Simulation summary

Crystal; Space group; Case; Method; Remark; Electron band mass [m_0]; expt.
Sr2YTaO6; Amm2; on the lattice of Sr2ScTaO6; DFT (PBE); doubtful; 0.53; -
MgZrTiO5; Amm2; +1.5% shear strain between [100] and [010]; DFT (PBEsol); doubtful; 2.84; -
Ag₃Cu₅O₄; Cm; +1.6% [001] uniaxial strain; DFT (PBEsol); doubtful: the gap is so narrow that the bands may be inverted; 1.09; -
CdZn₂Se₃; P3m1; +1% [112̄0] uniaxial strain; GLLB-SC; -; 0.11; -
Ga₆AlAs₆Sb; Cm; +0.8% (001) biaxial strain; DFT (PBEsol); doubtful: the gap is so narrow that the bands may be inverted; 0.02; -
InSc₅Al₂N₈; I4̄m2; -; DFT (r2SCAN); -; 0.36; -
NaAgCl₂; P4/mmm; -; mBJ; -; 0.44; -
ordered WSe₁.₅S₀.₅; -; 2D sheet, uniaxial strain of +2% parallel to the shortest primitive vector; DFT (PBE); -; 0.32; -
BiSbTe3; -; sheet, +0.75% biaxial strain in its plane; DFT (PBEsol); -; 0.09; -
Tl2CsScF6; I4/m; at 2 GPa; DFT (PBEsol); -; 0.50; -
Sc₂Ga₂AlN₅; C2/m; cell parameters taken from Sc₂In₂AlN₅; DFT (r2SCAN); -; 0.56; -
B₃PSb₂; P3m1; +1% (0001) biaxial strain; DFT-LDA; -; 0.35; -
ordered Ge₀.₅Si₂.₅N₄; R3̄m; -; DFT (PBE); -; 0.34; -
SnTiO₂S₂; Cmmm; -; DFT (PBE); -; 0.39; -
Sc₅InN₆; C2/m; +1.6% (001) biaxial strain; DFT (PBE); -; 0.49; -
CdSiMoO₆; P312; -; DFT-LDA; -; 1.07; -
GaAlN2; Pmc21; -1% uniaxial strain along [010]; DFT (PBE); -; 0.24; -
rubidium aluminate (RbAlO₂); Pna2₁; -2% (001) biaxial strain; DFT (PBE); -; 0.39; -
BiAsSe₂Te; -; 2D sheet, biaxially strained in plane by -2%; DFT (PBE); -; 0.10; -
Cd3Br4Cl2; P-1; -3.6% biaxial strain in the (100) plane, other dimensions held; r2SCAN+D3(BJ); -; 0.30; -
thortveitite-type YPS; -; -; DFT (PBE); -; 0.52; -
In3AlO6; R3; -; DFT (PBE); -; 0.20; -
KLaZr2O6; Amm2; -; DFT (PBE); doubtful; 0.83; -
gallium mononitride (GaN); P6₃/mmc; -; DFT-LDA; -; 0.18; GaN (wurtzite, P63mc): electron mass = 0.23 m_e (infrared spectroscopy)